DFT results

Crystal & Space group & System & expt. & Method & Remark & Result \\
\hline
Bi2MnTe4 & R-3m & - & band gap = 0.17 eV (single crystal, 30 K, infrared interband onset) & vdW-DF3-opt2 & - & computed least direct gap 0.51 eV \\
β-FeSO$_4$ & - & - & - & AM05 & in its own antiferromagnetic order & net moment 0.00 μB per atom \\
cubic AlAs & - & - & volume = 22.67 Å³/atom (diffraction) & r2SCAN+D4 & - & volume 22.7 Å³ per atom \\
Cr$_2$SiO$_4$ & Fddd, #70 & - & - & RPBE & in its own antiferromagnetic order & net moment 0.00 μB per atom \\
millerite (NiS) & R3m, #160 & - & - & vdW-DF-cx & - & net moment 0.00 μB per atom \\
Fe$_2$BP$_3$O$_{12}$ & P6$_3$/m, #176 & - & a = 8.035, c = 7.416 Å (293 K, diffraction) & PBE+D3 & D3 may have made this false & lattice constant a 8.064 Å; lattice constant c 7.479 Å \\
andradite (Ca$_3$Fe$_2$Si$_3$O$_{12}$) & - & - & - & PBE+D3 & - & spin moment of Fe 3.83 μB \\
fluorite ThO$_2$ & - & - & band gap = 5.4 eV (fluorite (cubic), single crystal, spectroscopic ellipsometry) & optB88-vdW & - & computed band gap 4.45 eV \\
Bi12SiO20 & I23 & - & shear modulus = 33 GPa, Young's modulus = 84 GPa, Poisson's ratio = 0.28, C11 = 129 GPa (sillenite), C12 = 28 GPa (295 K) & HSEsol & - & isotropic shear modulus 33.9 GPa; isotropic Young's modulus 87.0 GPa; isotropic Poisson's ratio 0.284; elastic constant C11 139 GPa; elastic constant C12 31.5 GPa; elastic constant C13 31.5 GPa \\
ceria (CeO$_2$) & Fm-3m, #225 & on the r2SCAN structure & smallest direct gap = 3.27 eV (cubic fluorite, powder, UV-vis absorption) & r2SCANh & - & computed least direct gap 3.21 eV \\
La3Ni & Pnma & - & - & HSEsol & - & net moment 0.00 μB per atom \\
thulium zinc sulfide Tm$_2$ZnS$_4$ & Pnma, #62 & on the r2SCAN structure & band gap = 3.6 eV (olivine type) & HISS & 4f levels left out & computed least direct gap 3.83 eV \\